DFT results

zinc blende GaN; PBEsol; lattice constant a: 4.496 Å; ρ: 6.118 g/cm3; ⟨d_NN⟩: 1.947 Å; shortest bond length from Ga to its first coordination sphere: 1.947 Å; largest Ga–ligand distance in the first coordination shell: 1.947 Å [measured: a = 4.52 Å (3C, 298 K), density = 6.095 g/cm³ (zincblende)]
tungsten nitride (WN2) (P-6m2, no. 187), uniaxial strain ε = +2% along [1-100]; PBEsol; lattice constant a: 2.936 Å; lattice parameter c: 3.877 Å; ρ: 12.31 g/cm3; ⟨d_NN⟩: 1.635 Å; shortest bond length from N to its first coordination sphere: 1.412 Å; largest N–ligand distance in the first coordination shell: 1.412 Å [measured: unstrained WN2 (hexagonal): density = 7700 kg/m³, or 7.7 g/cm³]
lithium iodide (LiI) (P63/mmc, no. 194); PBE; lattice constant a: 4.235 Å; lattice parameter c: 6.981 Å; ρ: 4.100 g/cm3; ⟨d_NN⟩: 3.004 Å [measured: a = 4.48 Å (hexagonal); LiI (cubic, Fm-3m): density = 4.08 g/cm³]
hafnium niobium titanium oxide (HfNbTi2O8) (Cmm2, no. 35), uniaxial strain ε = -2% along [100]; PBEsol; lattice constant a: 6.486 Å; lattice parameter b: 6.679 Å; lattice parameter c: 6.131 Å; ρ: 6.191 g/cm3; ⟨d_NN⟩: 1.970 Å; shortest bond length from O to its first coordination sphere: 1.927 Å
SrCaAl4Si4 (P2/m), -1% biaxial strain in the (001) plane; PBE; lattice constant a: 7.145 Å; lattice parameter b: 4.152 Å; lattice parameter c: 7.307 Å; ρ: 2.666 g/cm3; ⟨d_NN⟩: 2.617 Å; shortest bond length from Al to its first coordination sphere: 2.493 Å
orthorhombic PdSi, pressurized to 1.5 GPa; PBEsol; lattice constant a: 5.530 Å; lattice parameter b: 3.434 Å; lattice parameter c: 6.074 Å; ρ: 7.746 g/cm3; ⟨d_NN⟩: 2.427 Å; mean Pd-site bond distance (CN = 10): 2.643 Å [measured: PdSi (MnP type, Pnma) at ambient pressure: density = 7.693 g/cm³ (X-ray density); PdSi (Pnma): a = 5.617, b = 3.391, c = 6.153 Å (diffraction, on the paper's own axes)]
indium gallium aluminum antimonide (InGaAlSb3) (P3m1, no. 156), biaxial ε_∥ = -3.6%, (0001) plane; PBEsol; lattice constant a: 4.261 Å; lattice parameter c: 11.07 Å; ρ: 5.500 g/cm3; ⟨d_NN⟩: 2.645 Å; shortest bond length from Ga to its first coordination sphere: 2.624 Å; largest Ga–ligand distance in the first coordination shell: 2.644 Å
ruthenium cobalt silicide (RuCoSi2) (P4/mmm, no. 123), biaxial ε_∥ = +1.5%, (001) plane; PBEsol; lattice constant a: 2.918 Å; lattice parameter c: 5.474 Å; ρ: 7.699 g/cm3; ⟨d_NN⟩: 2.453 Å; shortest bond length from Ru to its first coordination sphere: 2.526 Å; largest Ru–ligand distance in the first coordination shell: 2.918 Å
ordered Hf0.25Zr0.75O2 (P-4m2, no. 115), biaxial ε_∥ = +0.75%, (001) plane; PBEsol; lattice constant a: 3.606 Å; lattice parameter c: 10.31 Å; ρ: 7.186 g/cm3; ⟨d_NN⟩: 2.079 Å; shortest bond length from O to its first coordination sphere: 2.075 Å; largest O–ligand distance in the first coordination shell: 2.081 Å
tungsten rhenium sulfide (WReS4) (P-6m2, no. 187), pressurized to 1.5 GPa; rev-vdW-DF2; lattice constant a: 3.148 Å; lattice parameter c: 12.04 Å; ρ: 8.008 g/cm3; ⟨d_NN⟩: 2.408 Å; shortest bond length from W to its first coordination sphere: 2.412 Å; largest W–ligand distance in the first coordination shell: 2.412 Å
Fe-Pt-Ni compound Fe2PtNi5 (Pmmm, no. 47), biaxial ε_∥ = -3.6%, (100) plane; PBEsol; lattice constant a: 3.708 Å; lattice parameter b: 3.440 Å; lattice parameter c: 6.836 Å; ρ: 11.43 g/cm3; ⟨d_NN⟩: 2.398 Å; shortest bond length from Fe to its first coordination sphere: 2.356 Å
silver cobalt oxide (Ag6CoO4) (P63mc, no. 186); PBE+U; lattice constant a: 7.704 Å; lattice parameter c: 6.160 Å
rubidium titanium platinum bromide (Rb4TiPtBr12) (P-3m1, no. 164), biaxial ε_∥ = +0.8%, (0001) plane; PBEsol; lattice constant a: 7.317 Å; lattice parameter c: 12.62 Å; ρ: 4.380 g/cm3; ⟨d_NN⟩: 2.724 Å; shortest bond length from Br to its first coordination sphere: 2.474 Å; largest Br–ligand distance in the first coordination shell: 2.504 Å
YSc2InN4 (I-4m2), -1.6% uniaxial strain along [110]; PBEsol; lattice constant a: 4.598 Å; lattice parameter c: 9.281 Å; ρ: 5.919 g/cm3; ⟨d_NN⟩: 2.242 Å; shortest bond length from Y to its first coordination sphere: 2.302 Å; largest Y–ligand distance in the first coordination shell: 2.399 Å
AlInGa2Sb4 (Pm), +0.8% biaxial strain in the (001) plane; PBE; lattice constant a: 6.365 Å; lattice parameter b: 4.505 Å
AsCoNiP (Pmm2, no. 25), pressurized to 4 GPa; r2SCAN; lattice constant a: 3.452 Å; lattice parameter b: 4.915 Å; lattice parameter c: 5.945 Å; ρ: 7.360 g/cm3; ⟨d_NN⟩: 2.308 Å; shortest bond length from Co to its first coordination sphere: 2.273 Å